DFT results

## AlBNP (Pmm2), biaxially strained by -2% in the (010) plane
HSE06 results
remark: without LO-TO splitting
top zone-centre optical mode: 855 1/cm

## Bi3O4Br (P4/mmm)
LDA results
remark: without LO-TO splitting
top zone-centre optical mode: 502 1/cm

## Mg3VO4 (P2/c), biaxially strained by -3.6% in the (100) plane
PET-OMat-S (machine-learned potential) results
remark: without LO-TO splitting
top zone-centre optical mode: 597 1/cm

## In3Al3P5N (P3m1)
r²SCAN results
remark: without LO-TO splitting
top zone-centre optical mode: 708 1/cm

## Ti3InB4 (Pmmm)
HSE06 results
remark: without LO-TO splitting
top zone-centre optical mode: 905 1/cm

## MoV3C4 (Pmm2)
HSE06 results
remark: without LO-TO splitting
top zone-centre optical mode: 721 1/cm

## In2GaAl2Sb5 (R3m)
PBEsol results
remark: without LO-TO splitting
top zone-centre optical mode: 316 1/cm

## Mg2SnGeAs4 (I-4)
PET-MAD-S 1.6 (machine-learned potential) results
remark: without LO-TO splitting
top zone-centre optical mode: 297 1/cm

## TiAlO3 (R-3), biaxially strained by -0.5% in the (0001) plane
r²SCAN results
remark: without LO-TO splitting
top zone-centre optical mode: 741 1/cm

## wurtzite InN (P63mc), +4.5% shear deformation between [1-100] and [0001]
GFN1-xTB (tight binding) results
remark: without LO-TO splitting
top zone-centre optical mode: 432 1/cm
measured: InN (F-43m): highest zone-centre phonon = 457 cm⁻¹ (film, Raman scattering)

## TiRu4Pt (F-43m)
SevenNet-l3i5 (machine-learned potential) results
remark: without LO-TO splitting
top zone-centre optical mode: 297 1/cm

## BaCuGe3 (I4mm)
PET-OMat-S (machine-learned potential) results
remark: without LO-TO splitting
top zone-centre optical mode: 194 1/cm

## In2AlGaP2Sb2 (Cm), (010) in-plane biaxial strain of -2.4%, no out-of-plane cell relaxation
PBEsol results
remark: without LO-TO splitting
top zone-centre optical mode: 397 1/cm

## SnHfO3 (P21/m)
r²SCAN results
remark: without LO-TO splitting
top zone-centre optical mode: 675 1/cm

## corundum-type V2O3 (R-3c)
PET-OMat-S (machine-learned potential) results
remark: without LO-TO splitting
top zone-centre optical mode: 659 1/cm

## Sc2SbSe (R-3m)
PET-OMat-S (machine-learned potential) results
remark: without LO-TO splitting
top zone-centre optical mode: 225 1/cm

## half-Heusler LuPdBi (F-43m)
optB86b-vdW+U results
remark: without LO-TO splitting
top zone-centre optical mode: 146 1/cm

## K2SeCl4 (I4/mmm), cell parameters taken from K2TeCl4
r²SCAN results
remark: without LO-TO splitting
top zone-centre optical mode: 256 1/cm

## NbIr (P4/mmm)
r²SCAN results
remark: without LO-TO splitting
top zone-centre optical mode: 204 1/cm

## Ca5TeSe4 (Immm), at 0.5 GPa
r²SCAN results
remark: without LO-TO splitting
top zone-centre optical mode: 245 1/cm

## CaTiIr2Ge (I-4m2)
PBEsol results
remark: without LO-TO splitting
top zone-centre optical mode: 297 1/cm

## AgCuAl2S2Te2 (C2)
PET-OMAD-S+D3(BJ) (machine-learned potential) results
remark: without LO-TO splitting
top zone-centre optical mode: 413 1/cm

## LaCuSnS3 (P21/m), biaxially strained by +2% in the (001) plane
r²SCAN results
remark: doubtful: it relaxed to a cell whose proportions differ from the given one's by over 8%; without LO-TO splitting
top zone-centre optical mode: 304 1/cm

## MgHg3S4 (P-43m)
PET-OMAD-S (machine-learned potential) results
remark: without LO-TO splitting
top zone-centre optical mode: 327 1/cm

## YMoN3 (Cmcm)
SevenNet-l3i5 (machine-learned potential) results
remark: without LO-TO splitting
top zone-centre optical mode: 840 1/cm

## SrBa2PbTeSe3 (Pm)
r²SCAN results
remark: without LO-TO splitting
top zone-centre optical mode: 145 1/cm

## Cu3O (P6322)
r²SCAN results
remark: without LO-TO splitting
top zone-centre optical mode: 371 1/cm

## MgHg2Zn3O6 (P3m1)
MACE-MPA-0+D3(BJ) (machine-learned potential) results
remark: without LO-TO splitting
top zone-centre optical mode: 568 1/cm

## Ga3Al2P2Bi3 (R3m)
PBEsol results
remark: without LO-TO splitting
top zone-centre optical mode: 398 1/cm

## fluorite-type PtAl2 (Fm-3m), [001] axis strained uniaxially by -2.4%
PET-OMAD-S (machine-learned potential) results
remark: without LO-TO splitting
top zone-centre optical mode: 319 1/cm

## LuCuO2 (R-3m), biaxially strained by +1% in the (10-10) plane
PBEsol results
remark: without LO-TO splitting
top zone-centre optical mode: 668 1/cm

## Cu3AsS4 (Pmn21)
r²SCAN results
remark: without LO-TO splitting
top zone-centre optical mode: 348 1/cm